Computed values

At the r2SCAN+rVV10 level, MoRu5Si4 in P4/mmm shows a calculated energy band gap of 0.00 eV. At the PBEsol level, Sc2GaAlN4 in P4mm shows a mean atomic volume of 10.2 Å³/atom. At the HSE06 level, Sc6In2N in Fm-3m shows a N(E) within ~0.2 eV of E_F of 0.760 states/eV per atom. At the r2SCAN+rVV10 level, Mo5Ru3Ni2 in Cm (at 10 GPa) shows a N(E) within ~0.2 eV of E_F of 0.866 states/eV per atom. According to PBEsol, Au3Cu3Ga2 in Pmmm has a mean atomic volume of 14.4 Å³/atom. At the HSEsol level, Pt6Mn5Fe in C2/m (remark: not the ground state) shows a calculated energy band gap of 0.00 eV. According to r²SCAN, LaNiAl in P-6m2 has a N(E) within ~0.2 eV of E_F of 0.852 states/eV per atom and a mean Fermi velocity ⟨v_F⟩ of 3.910 10⁵ m/s. At the r²SCAN level, NbPd2 in Immm (+3% uniaxial strain along [100]) shows a N(E) within ~0.2 eV of E_F of 0.590 states/eV per atom, a mean Fermi velocity ⟨v_F⟩ of 5.185 10⁵ m/s, an E_strained − E_unstrained of 6.007 meV atom⁻¹ and an axial stress under uniaxial loading (tensile positive) of 3.712 GPa. At the r²SCAN level, Cs2LiIrO6 in Fm-3m shows an electron effective mass m* of 0.99 m₀. At the PBEsol level, LuAu2 in P6/mmm (+1.2% uniaxial strain along [0001]) shows a N(E) within ~0.2 eV of E_F of 0.613 states/eV per atom, a mean Fermi velocity ⟨v_F⟩ of 5.918 10⁵ m/s, an E_strained − E_unstrained of 1.041 meV atom⁻¹ and an axial stress under uniaxial loading (tensile positive) of 1.393 GPa. At the MS1 level, K2NaLaF6 in P4/mcc shows an electron effective mass m* of 0.58 m₀. According to PBEsol, GaBP2 in P3m1 (remark: doubtful: the gap is so narrow that the bands may be crossed or inverted) has a calculated smallest valence-to-conduction band gap at the same k-point of 0.423 eV. According to PBEsol, orthorhombic AgCNS in Pnnm (-2% uniaxial strain along [001]) has an electron effective mass m* of 0.65 m₀. At the HSE06 level, Mg4SnSiO8 in P3m1 shows a calculated energy band gap of 4.84 eV. According to HSE12, WCu2Zn in P4/mmm has a mean atomic volume of 13.3 Å³/atom. At the optPBE-vdW level, TaHf2C2 in R-3m shows a formation enthalpy of -0.79 eV atom⁻¹. At the r²SCAN level, B6AlPSb6 in Imm2 shows a formation enthalpy of 0.20 eV atom⁻¹. At the r²SCAN level, V3W5 in Im-3m (+2.4% uniaxial strain along [111]) shows a cell parameter a of 6.214 Å, a mass per unit volume of 14.85 g cm⁻³, an average nearest-neighbor distance ⟨d_NN⟩ of 2.671 Å, a smallest first-neighbour distance of vanadium of 2.671 Å, a distance from V to its farthest first-shell neighbor of 2.748 Å and an average transverse strain of -0.835 %. According to SG4, Ca4O2TeSe in Amm2 has a calculated smallest valence-to-conduction band gap at the same k-point of 1.398 eV. At the MS2 level, K3AlF6 in R-3 shows an electron effective mass m* of 0.56 m₀. According to r²SCAN, Zr3PbC in Cmcm (+1.6% biaxial strain in the (010) plane, other dimensions held) has a calculated energy band gap of 0.00 eV. According to r2SCAN+D3(BJ), α-AgAlO2 has a mean atomic volume of 10.9 Å³/atom. In experiments on AgAlO2 (P63/mmc), the volume is 11.09 Å³/atom (diffraction). According to LDA, hcp Al in P63/mmc (-0.8% uniaxial strain along [0001]) has a N(E) within ~0.2 eV of E_F of 0.417 states/eV per atom and a mean Fermi velocity ⟨v_F⟩ of 14.64 10⁵ m/s. According to PBEsol, Ca3SrNb2O9 in P-3m1 (remark: doubtful) has a harmonic average of the effective mass of holes over crystal directions of 1.844 m₀. According to MACE-MPA-0 (machine-learned potential), α-CsReO4 has a formation enthalpy of -2.07 eV atom⁻¹. As measured, CsReO4 (Pnma) has a formation enthalpy of -1076 kJ/mol (298 K). At the PET-OMat-S (machine-learned potential) level, Y4Ag2InGa in R-3m shows a mean atomic volume of 24.7 Å³/atom. According to LDA, HfFe5 in F-43m (+1% biaxial strain in the (001) plane) has a mean atomic volume of 12.1 Å³/atom. At the HSE06 level, BaRhCoSn2 in P4/nmm (remark: doubtful) shows a N(E) within ~0.2 eV of E_F of 0.486 states/eV per atom. At the r²SCAN level, W3Ru2Ni in P4/mmm shows a bulk modulus K of 304 GPa. According to PBEsol, Fe5Pt3 in I-4m2 (at 6 GPa) has a mean atomic volume of 12.6 Å³/atom. According to PBEsol, BeZn6Se7 in R3m has a formation enthalpy of -0.67 eV atom⁻¹. At the PBE0 level, NaCd2AlTe4 in I-42m shows a calculated energy band gap of 2.61 eV.